Calculations on Ta3V2Ga3 in P63/mcm with DFT-r2SCAN yield a plasma energy of 2.10 eV, an rms Fermi velocity ⟨v_F²⟩^(1/2) of 2.37 ×10⁵ m/s, a ρ_0λ product of 31.0 ×10⁻¹⁶ Ω m², a smallest intraband plasma frequency of 1.44 eV, a maximum Drude plasma frequency of 3.01 eV and a product of bulk resistivity and mean free path (ρ_0λ) along the optimal axis of 17.2 ×10⁻¹⁶ Ω m².
Calculations on Mo2RhPt5 in Amm2 with DFT-r2SCAN yield an atomic volume of 15.1 Å^3/atom.
With DFT-r2SCAN, we obtain for orthorhombic YMnGa4 in Pmma a mean Y Bader volume of 16.3 Å3, a mean Mn Bader volume of 14.0 Å3 and a mean Ga Bader volume of 18.9 Å3.
With r2SCAN+rVV10 shifted to the HSE06 gap, we obtain for triclinic NbSeSBr2 in P-1 a n(589 nm) at 15° from c of 2.61, a n (λ = 589 nm, E at 58° to b) of 2.75 and a refractive index at 589 nm for light polarized at 23° to a of 2.85.
Calculations on tetragonal La2PdIn in P4/mmm with DFT-r2SCAN yield a formation energy from the elements of -0.69 eV/atom.
With r2SCAN+rVV10, we obtain for tetragonal K2Sc2Bi2Se in I4/mmm a small-sphere absorption in water over the 400–700 nm range of 15 μm²/μm³ and a small-sphere absorption in water over the 700–1350 nm range of 4.2 μm²/μm³.
With r2SCAN shifted to the HSE06 gap, we obtain for weberite (Na2MgAlF7) a static index of refraction (electronic only) of 1.35, an optical permittivity ε_opt of 1.81, a n(589 nm) of 1.35, an optical anisotropy Δn in the long-wavelength limit of 0.001, a birefringence Δn at 589 nm of 0.001 and an Abbe number V_d of 130. As measured, it has a refractive index of 1.346 (at 589 nm, least principal value).
Calculations on monoclinic Zr2Ru3Si4 in C2/c with DFT-r2SCAN yield an elastic stiffness constant C46 of -4.8 GPa.
Calculations on perovskite CsCaH3 in Pm-3m with DFT-r2SCAN yield an elastic stiffness constant C11 of 51.9 GPa, an elastic stiffness constant C12 of 11.3 GPa and an elastic stiffness constant C44 of 21.0 GPa.
With DFT-HSE06, we obtain for cubic Cs3TbF6 in Fm-3m (remark: 4f levels left out) a calculated E_gap of 7.67 eV.
With DFT-r2SCAN, we obtain for Ag2AlS3 in Imm2 a plasma energy of 1.71 eV, an rms Fermi velocity ⟨v_F²⟩^(1/2) of 2.26 ×10⁵ m/s, a ρ_0λ product of 40.3 ×10⁻¹⁶ Ω m², a smallest intraband plasma frequency of 1.18 eV, a maximum Drude plasma frequency of 2.33 eV and a product of bulk resistivity and mean free path (ρ_0λ) along the optimal axis of 21.5 ×10⁻¹⁶ Ω m².
Calculations on trigonal NaPtIO6 in P-31c with DFT-r2SCAN yield a calculated minimum direct energy gap of 2.63 eV and a calculated energy gap including spin-orbit interaction of 2.52 eV.
Calculations on orthorhombic Ho6Ni2Sn in Immm with DFT-r2SCAN yield a closest Ni–Ni contact distance of 2.51 angstrom, a minimum holmium–nickel bond distance d_min of 2.68 angstrom and a minimum holmium–tin bond distance d_min of 3.04 angstrom.
With r2SCAN+U, we obtain for orthorhombic NdDyCr2O8 in F222 an electron effective mass along a of 2.1 m_e, an effective electron mass in the c direction of 8.0 m_e and an electron effective mass along the b axis of 8.4 m_e.
Calculations on trigonal ordered NbSe0.5S1.5 in P3m1 with r2SCAN+rVV10 yield an ε″ (interband, 0.5 eV) of 1.7, an ε″ (interband, 0.75 eV) of 0.79, an ε″ (interband, 1 eV) of 2.6, an ε″ (interband, 1.25 eV) of 5.5, an ε″ (interband, 1.5 eV) of 4.9 and an ε″ (interband, 2 eV) of 5.9.
Calculations on monoclinic NaMnF4 in P21/c with r2SCAN+U yield a ratio of bulk to shear moduli (K/G) of 2.13, a longitudinal sound velocity of 5.17 km/s, a S-wave velocity V_S of 2.78 km/s, a mean acoustic wave velocity of 3.10 km/s, a T_Debye of 394 K and a minimum lattice thermal conductivity κ_min of 1.1 W m-1 K-1.
Calculations on tetragonal CeRu2Ge2 in I4/mmm with DFT-r2SCAN yield an interband ε_2 averaged over 800–2500 nm of 29.
With r2SCAN+U shifted to the HSE06 gap, we obtain for orthorhombic ZnAlVO4 in Imma a n_a(589 nm) of 1.95, a real part of the refractive index for E ∥ b at 589 nm of 2.13 and a refractive index for 589 nm light polarised parallel to the c-axis of 1.90.
Calculations on trigonal ordered ScMg0.5Zn1.5 in P-3m1 with DFT-r2SCAN yield an ε″ (interband, 3 eV) of 14 and an ε″ (interband, 5 eV) of 8.5.
Calculations on trigonal InAlTeO6 in P-31c with DFT-r2SCAN yield a B_0 of 180 GPa.
Calculations on NaCuPtO4 in Imma with DFT-r2SCAN yield a m_e* of 7.80 m_e.
Calculations on Rb2HoTmSe4 in P2/m with r2SCAN+rVV10 yield an electron effective mass along the b axis of 0.45 m_e, an electron effective mass along a direction 3° from [100] of 0.46 m_e and an electron effective mass at 3° from c* of 0.67 m_e.
With r2SCAN+rVV10, we obtain for cubic Fr2RbTlBr6 in Fm-3m a Rb 4p orbital occupancy per atom of 6.0, a normalized first moment of the occupied Rb 4p projected density of states about the VBM of -8.93 eV, a Tl 6s orbital occupancy per atom of 1.1, a normalized first moment of the occupied Tl 6s projected density of states about the VBM of -5.49 eV, a Tl 6p orbital occupancy per atom of 1.4 and a Br 4p orbital occupancy per atom of 5.5.
With DFT-r2SCAN, we obtain for tetragonal SrZnAs2 in I4/mmm a formation energy from the elements of -0.80 eV/atom.